Computed values

Compound  Space group  Case  Method  Result  measured
LiPdCuH₂  P3m1, no. 156  -  r2SCAN  average volume per atom 9 Å^3/atom  -
Be₂TiO₄  P2₁2₁2, no. 18  -  r2SCAN  hydrostatic piezoelectric coefficient dh 0.0 pC/N; maximum shear-mode piezoelectric charge coefficient 23.5 pC/N; maximum thickness-shear electromechanical coupling coefficient k² 9.3 %  -
GeTaS₂  P6₃/mmc, no. 194  wavelength: 633, thickness: 10  r2SCAN  lowest principal plasma energy 2.54 eV; reflectivity at 633 nm 43 %; localized surface plasmon resonance quality factor −ε1/ε2 at 633 nm 0.00; lightness index L* 72; a* value -2; CIE b* 9  -
LN-type zinc metatitanate  -  temperature: 300  r2SCAN  4-phonon to total scattering rate ratio for heat-carrying modes (phonon BTE, r2SCAN, 300 K) 11 %; Λ at κ_cum/κL = 0.5 (r2SCAN phonon BTE, 300 K) 33.2 nm  -
Cs2LiVO4  Cmc21  -  r2SCAN+rVV10  average volume per atom 18 Å^3/atom  volume = 19.02 Å³/atom (diffraction)
AlI₃ (aluminum iodide)  P2₁/c, no. 14  -  HSE06  calculated Eg 4.0 eV  -
LiF3  R-3c  -  r2SCAN  enthalpy of formation -1.3 eV atom⁻¹  -
LuAu₂  I4/mmm, no. 139  -  r2SCAN  crystallographic density Dx 15.91 g/cm³; decomposition energy ΔEd (compound minus competing phases) -104 meV/atom; atomization energy per atom 4.64 eV atom⁻¹; D(EF) 0.31 per eV per atom  -
CdInAlTe₄  I-4, no. 82  -  G₀W₀@r2SCAN  minimum direct gap from r²SCAN-based G₀W₀ 2.45 eV; Eg,dir − Eg (G0W0 on r2SCAN) 0.00 eV  -
CaScCo4Si4  P4/mmm  -  r2SCAN  net magnetization 0.0 μ_B/atom  -
CaYAl₄  F-43m, no. 216  -  r2SCAN, from the optical spectrum  intraband plasma frequency 4.38 eV  -
Sr₂PtGa  R3m, no. 160  -  isotropic Eliashberg theory in PBEsol  Tc (isotropic Migdal–Eliashberg) 0.1 K  -
Rb₃MoO₄F  R3m, no. 160  -  DD-r2SCANH with spin-orbit coupling  DD-r²SCANH Eg(min. direct) − Eg(fundamental) 0.00 eV  -
O-Ti₂NbAl  -  -  r2SCAN+rVV10  crystallographic density Dx 5.38 g/cm³; decomposition energy ΔEd (compound minus competing phases) -15 meV/atom; atomization energy per atom 5.38 eV atom⁻¹; D(EF) 0.70 per eV per atom  -
Na3AgSn  P-6m2  -  r2SCAN+rVV10  enthalpy of formation -0.1 eV atom⁻¹  -
La₄Ge₃  I-43d, no. 220  -  r2SCAN  crystallographic density Dx 6.19 g/cm³; atomization energy per atom 4.88 eV atom⁻¹; D(EF) 0.02 per eV per atom  -
TaNi2  I4/mmm  -  r2SCAN  average volume per atom 13 Å^3/atom  volume = 13.23 Å³/atom (diffraction)
ordered Zr₀.₅Ti₀.₅N  R-3m, no. 166  -  PBEsol, quasi-harmonic to first order  direction-averaged linear CTE at room temperature from PBEsol 7.2 ×10⁻⁶ K⁻¹; DFT-PBEsol average linear TEC in the range 300–1000 K 8.6 ×10⁻⁶ K⁻¹; GGA-PBEsol mean Grüneisen coefficient at room temperature 1.90; PBEsol thermal pressure coefficient at room temperature 5.79 MPa/K  -
RbIrSn₂  Cmcm, no. 63  -  r2SCAN  enthalpy of formation -0.2 eV atom⁻¹  -
PtCu  P63/mmc  -  r2SCAN  enthalpy of formation -0.2 eV atom⁻¹  -
BaMgGe  P4/nmm, no. 129  -  HSE06 with spin-orbit coupling  HSE06+SOC band gap 0.00 eV; E_inv (HSE06, negative for inverted bands) -0.44 eV; HSE06 topologically non-trivial gap 0.00 eV  -
Ti2O  Pnnm  -  r2SCAN  average volume per atom 12 Å^3/atom  -
K₄Ge₃Te₆  C2, no. 5  -  r2SCAN  crystallographic density Dx 4.08 g/cm³; decomposition energy ΔEd (compound minus competing phases) 20 meV/atom; atomization energy per atom 2.90 eV atom⁻¹  -
BaPb₄Se₅  I4/m, no. 87  -  HSE06  calculated smallest valence-to-conduction band separation at the same k-point 1.66 eV  -